Compound & Space group & System & expt. & Method & Remark & Result \\
\hline
tetragonal In5Te3S2 & I4/mmm & - & - & PET-OMAD-S (machine-learned potential) & - & volume 26.3 Å³/atom \\
CuInAsCl & I212121 & +2% biaxial strain in the (100) plane, other dimensions held & - & PET-OMat-S (machine-learned potential) & - & energy relative to the unstrained cell 4.426 meV/atom; mean in-plane stress, positive in tension 1.299 GPa \\
monoclinic VTiHf2O8 & Cm & +3.6% (001) biaxial strain & - & DFT (PBEsol) & - & largest spin moment on one atom 0.972 μB; mean in-plane stress, positive in tension 7.592 GPa \\
CuAu-I InAlAs2 & - & under uniaxial strain of -0.8% in the [110] direction & - & DFT (PBEsol) & without LO-TO splitting & highest zone-center phonon frequency 346 cm-1 \\
rhombohedral Bi2ZnSiO6 & R3 & - & - & MACE-MPA-0 (machine-learned potential) & without LO-TO splitting & highest zone-center phonon frequency 681 cm-1 \\
tetragonal TaN & I4_1md & -2% (001) biaxial strain & - & DFT (r2SCAN) & - & strain normal to the (001) plane 0.930 % \\
Cd4Te3Se & R3m & - & - & PET-OMat-S (machine-learned potential) & - & bulk modulus 38 GPa \\
orthorhombic Cd3MgF8 & Immm & - & - & MACE-MPA-0 (machine-learned potential) & - & volume 15.0 Å³/atom \\
Sr3PBi & Pm-3m & - & - & PBEsol+D3(BJ) & - & shear modulus (Hill average) 25.31 GPa; Young's modulus (Hill average) 61.52 GPa; elastic constant C11 98.45 GPa; elastic constant C12 4.77 GPa; elastic constant C44 16.33 GPa; Poisson's ratio (Hill average) 0.215 \\
trigonal Ni9Pt2Mn & P-3m1 & - & - & DFT (PBEsol) & - & volume 11.4 Å³/atom \\
Li3VO4 & Pmn21 & - & highest zone-centre phonon = 884 cm⁻¹ (powder, infrared absorption) & DFT (PBEsol) & without LO-TO splitting & highest zone-center phonon frequency 844 cm-1 \\
orthorhombic GeSi2S6 & C222 & - & - & HSE06@PBE & - & calculated band gap 2.27 eV \\
cubic perovskite ZrPbO3 & - & constrained to the BaZrO3 lattice & - & DFT (PBEsol) & - & calculated band gap 2.23 eV \\
15R-SiC & - & -0.5% (0001) biaxial strain & unstrained SiC (15R, R3m): static permittivity = 9.66 (in the basal plane, 300 K) & DFT (PBEsol) & - & static dielectric constant 10.6 \\
orthorhombic Ni4PdPtFe2 & Pmmm & +2% (001) biaxial strain & - & EAM (force field) & - & energy relative to the unstrained cell 3.243 meV/atom; mean in-plane stress, positive in tension 1.947 GPa \\
orthorhombic HfGeSi2O8 & Pmmm & under uniaxial strain of +1.2% in the [100] direction & - & PET-OMAD-S (machine-learned potential) & - & energy relative to the unstrained cell 1.575 meV/atom; uniaxial stress, positive in tension 4.514 GPa \\
trigonal ZrNb5N6 & P-3m1 & constrained to the Hf5ZrN6 lattice & - & LAK & - & density of states within about 0.4 eV of the Fermi level 0.492 states/eV per atom \\
α-GeTe & R3m & +1.6% (0001) biaxial strain & unstrained GeTe (rhombohedral, R3m): highest zone-centre phonon = 122 cm⁻¹ (A1 mode, Raman) & PET-MAD-S 1.6 (machine-learned potential) & without LO-TO splitting & highest zone-center phonon frequency 140 cm-1 \\
Ga3SbTe6 & - & ultrathin sheet & - & hybrid DFT (HSE06) & doubtful & ionization energy 5.11 eV \\
trigonal Al2Ga & P-3m1 & - & - & DFT (PBEsol) & - & density of states within about 0.2 eV of the Fermi level 0.384 states/eV per atom; mean Fermi velocity 13.71 10⁵ m/s \\
Sn3Ge5S4Se4 & - & sheet, +1% biaxial strain in its plane & - & hybrid DFT (HSE06) & - & calculated smallest direct gap 1.359 eV \\
tetragonal PbCa2P2 & P-4m2 & - & - & DFT (LDA) & - & volume 24.8 Å³/atom \\
rhombohedral Sc2InYO6 & R32 & under 16 GPa pressure & - & PBEsol0 & - & calculated smallest direct gap 4.620 eV \\
cubic In2PtLi & Fm-3m & - & - & DFT (PBEsol) & - & volume 17.2 Å³/atom \\
orthorhombic HgSnSeTe & Pmm2 & - & - & DFT (PBEsol) & - & bulk modulus 39 GPa \\
α-In2CdSe4 & - & under uniaxial strain of -1.2% in the [100] direction & - & PBE+D3(BJ) & - & energy relative to the unstrained cell 0.293 meV/atom; uniaxial stress, positive in tension -0.269 GPa \\
cubic Ga4PN3 & P-43m & constrained to the Ga4AsN3 lattice & - & DFT (PBEsol) & - & mean distance to the nearest neighbour 2.056 Å; mean distance from the P site to its 4 nearest neighbours 2.237 Å \\
monoclinic Ni5Pd3 & Pm & -1.2% (001) biaxial strain & - & DFT (PBEsol) & - & net magnetic moment 0.54 μB/atom \\
Ti2Ru3RhAl2 & P4/mmm & +1% biaxial strain in the (001) plane & - & DFT (r2SCAN) & - & volume 14.1 Å³/atom \\
trigonal Mg2BaP2 & P-3m1 & - & - & optB88-vdW & doubtful: the cell isn't fully relaxed & volume 25.2 Å³/atom \\
tetragonal GaScO3 & I4/mcm & - & - & MACE-MPA-0+D3(BJ) (machine-learned potential) & without LO-TO splitting & highest zone-center phonon frequency 859 cm-1 \\
tetragonal ZnSe & I-4m2 & constrained to the MnSe lattice & unstrained ZnSe (F-43m): Poisson's ratio = 0.29, longitudinal speed of sound = 4.27 km/s (298 K), transverse speed of sound = 2.46 km/s, Debye temperature = 273 K (from elastic constants, from measured elastic constants) & PBE+U & - & elastic constant C44 26.96 GPa; Poisson's ratio (Hill average) 0.163; longitudinal speed of sound in a polycrystal 3.574 km/s; transverse speed of sound in a polycrystal 2.267 km/s; elastic Debye temperature 247.4 K \\